1. LaIrIn₅ in P4/mmm: GGA-PBEsol cell length a 4.680 Å, unit-cell edge length c 7.533 Å, ρ 9.111 g/cm3, average nearest-neighbor distance 2.910 Å, min. La–1NN distance 3.283 Å, maximum first-shell bond length around lanthanum 3.309 Å; vs observed: a = 4.69 Å (single crystal, single-crystal X-ray diffraction)
2. NbTiSiGe in Pmmm, at 2.5 GPa: GGA-PBE cell length a 3.621 Å, unit-cell edge length b 3.789 Å, unit-cell edge length c 4.579 Å, ρ 6.383 g/cm3, average nearest-neighbor distance 2.620 Å, min. Ti–1NN distance 2.620 Å
3. rock-salt InN in Fm-3m: GGA-PBEsol cell length a 4.650 Å, ρ 8.509 g/cm3, average nearest-neighbor distance 2.325 Å; vs observed: InN (wurtzite, P63mc): density = 6810 kg/m³ (300 K)
4. TiMoN₂ in P6₃/mmc, (0001) plane strained biaxially by +2%: GGA-PBEsol cell length a 2.890 Å, unit-cell edge length c 10.99 Å, ρ 7.177 g/cm3, average nearest-neighbor distance 2.154 Å, min. Ti–1NN distance 2.146 Å, maximum first-shell bond length around titanium 2.146 Å
5. YSc₂GaN₄ in P4/mmm, (001) plane strained biaxially by +1.5%: GGA-PBE cell length a 3.341 Å, unit-cell edge length c 8.868 Å, ρ 5.108 g/cm3, average nearest-neighbor distance 2.134 Å, min. Sc–1NN distance 2.065 Å, maximum first-shell bond length around scandium 2.369 Å
6. InTaO₂ in R3̄m, under 10 GPa: GGA-PBEsol cell length a 2.895 Å, unit-cell edge length c 21.19 Å, ρ 10.62 g/cm3, average nearest-neighbor distance 2.280 Å, min. In–1NN distance 2.806 Å, maximum first-shell bond length around indium 2.895 Å
7. Cs₂TlBiCl₆ in Fm3̄m: GGA-PBEsol cell length a 11.30 Å, ρ 4.105 g/cm3, average nearest-neighbor distance 2.978 Å
8. monoclinic Ba₂BiTaO₆, (001) plane strained biaxially by +1%: GGA-PBEsol cell length a 10.50 Å, unit-cell edge length b 6.069 Å, unit-cell edge length c 6.072 Å, ρ 8.046 g/cm3, average nearest-neighbor distance 2.160 Å, min. Bi–1NN distance 2.345 Å